Q: What does PBEsol give for AlB2-type tantalum diboride?
A: The incompressibility is 320 GPa.
In experiments on it, the bulk modulus is 336.3 GPa (AlB2-type hexagonal, powder, equation of state from high-pressure X-ray diffraction).

Q: What does MACE-MPA-0 (machine-learned potential) give for Ru3RhCo6 intermetallic (P3m1, trigonal)?
A: The incompressibility is 226 GPa.

Q: What does PBEsol give for TiCr2Pt9 (P4/mmm)?
A: The incompressibility is 262 GPa.

Task: estimate the r2SCAN result for PtCo3Al4 intermetallic (Im-3m, cubic).
Answer: incompressibility 179 GPa

Q: What does PBEsol give for LiAg2PS4 (I-42m, tetragonal)?
A: The incompressibility is 51 GPa.

Q: What does PBEsol give for Hf5Mn4Cu (P4/mmm)?
A: The incompressibility is 161 GPa.

Task: estimate the PBEsol result for gallium arsenide (P63/mmc, hexagonal).
Answer: incompressibility 83 GPa
In experiments on GaAs (F-43m), the bulk modulus is 75.4 GPa (single crystal, 298 K, from single-crystal elastic constants).

Task: estimate the r2SCAN result for Sc4AlSiNO8 (P21/c, monoclinic).
Answer: incompressibility 164 GPa